crystal	space group	case	method	remark	result	experiment
Fe₄Pt₂Pd₃	C2/m	-	GGA-PBEsol	-	magnetic moment 1.50 μB/atom	-
CdZn7O8	P3m1	-	r²SCAN	-	lattice constant a 3.265 Å; lattice constant c 21.32 Å	-
Zr7CN6	C2/m	neutral N vacancy (site 1 of 3), 42-atom cell, from the pure elements	SOGGA	doubtful: it includes the strain energy of another functional's geometry	formation energy 3.36 eV	-
Mg₄Ag₃Ge	R3̄m	-	GGA-PBEsol	-	density of states within about 0.2 eV of the Fermi level 0.296 states/eV per atom; shear modulus (Hill average) 21.95 GPa; Young's modulus (Hill average) 59.45 GPa; elastic constant C11 114.4 GPa; elastic constant C12 54.22 GPa; elastic constant C13 38.52 GPa	-
Sr2RuH6	Fm-3m	-	SevenNet-0 (machine-learned potential)	-	longitudinal speed of sound in a polycrystal 4.399 km/s; transverse speed of sound in a polycrystal 2.259 km/s; elastic Debye temperature 326.1 K	-
In₆NPSb₄	Pmm2	neutral missing In atom (next to 2 P and 2 Sb), relative to the pure elements, supercell of 24 atoms	r²SCAN	-	formation energy 3.25 eV	-
SrNi₂Sb₂	P4/nmm	(100)-oriented surface, 4.5 Å thin film	HSE	doubtful: it includes the strain energy of another functional's geometry	surface energy 0.70 J/m2	-
Ca₂Au₄AgAl₃	C222	substitutional Cu on the Au site (site 2 of 3), 1 in every 12 substituted	r²SCAN	-	density of states within about 0.4 eV of the Fermi level 0.387 states/eV per atom	-
ScInS3	Cc	-	HSE06+D3(BJ)	-	computed widest gap near the Fermi level 2.604 eV; computed gap between filled and empty levels 2.604 eV	-
Hf2Zr4TiN7	Cm	neutral N vacancy (site 4 of 7), 42-atom cell	HSEsol	-	density of states within about 0.4 eV of the Fermi level 0.296 states/eV per atom	-
Mg4La2AuAg	Amm2	(110) surface, 9.9 Å film	r²SCAN	-	work function 3.44 eV	-
CdHfF₆	Fm3̄m	-	HSE	-	computed smallest direct gap 8.349 eV	-
MnPt₁₄Pd	P4/mmm	neutral C at an interstitial site, supercell of 32 atoms	r²SCAN	-	density of states within about 0.4 eV of the Fermi level 1.141 states/eV per atom; spin polarisation near the Fermi level 2.43 %; net spin moment of the cell 10.55 μB; largest spin moment on one atom 4.158 μB	-
Ba₂TaRuO₆	Cmmm	-	r²SCAN	-	lattice constant a 8.140 Å; lattice constant b 8.142 Å; lattice constant c 4.044 Å	-
MgNb₂S₄	Pnnm	(001)-oriented surface, 8.4 Å thin film	DFT-LDA	-	work function 4.52 eV	-
WPd₁₂Sn₃	P4/mmm	substitutional Pt on the Pd site (site 3 of 5), 4.17% Pt doping	r²SCAN	-	lattice constant a 3.965 Å; lattice constant c 16.02 Å; mean distance from the doped site to its 12 nearest neighbours 2.840 Å; change in volume per atom 0.066 %	-
Ag₆Cu	R3̄	(101̄1)-oriented surface, 14.2 Å thin film	GGA-PBEsol	-	surface energy 1.26 J/m2	-
Mn₂Fe₂Co	R3m	(112̄0)-oriented surface, 6.1 Å thin film	GGA-PBEsol	doubtful	density of states within about 0.2 eV of the Fermi level 1.294 states/eV per atom; spin polarisation near the Fermi level -3.94 %; largest spin moment on one atom 2.872 μB	-
Cu10Sn3	P63/m	Li substituting for Cu (site 1 of 4), 1 in 20	r²SCAN	-	density of states within about 0.4 eV of the Fermi level 0.210 states/eV per atom	-
TaPtS₂Se₂	Cm	free-standing 2D crystal, 1L	BEEF-vdW	-	formation energy -0.53 eV/atom	-
Ba8AuAg3	R-3m	neutral Ba vacancy (next to 2 Ag and 1 Au), 24-atom cell	r²SCAN+D4+SOC	-	density of states within about 0.4 eV of the Fermi level 1.003 states/eV per atom	-
La2S3	R-3c	-	OFR2	-	volume 28.7 Å³/atom	La2S3 (Pnma): volume 25.78 Å³/atom (diffraction)
Al₅N₄As	Cm	substitutional In on the Al site (next to 4 N), 1 in every 15 substituted	HSE	-	substitution energy 2.96 eV	-
KCeSe₄	P4/nbm	-	EV93	-	density of states within about 0.4 eV of the Fermi level 0.839 states/eV per atom; spin polarisation near the Fermi level 74.85 %; largest spin moment on one atom 0.842 μB	-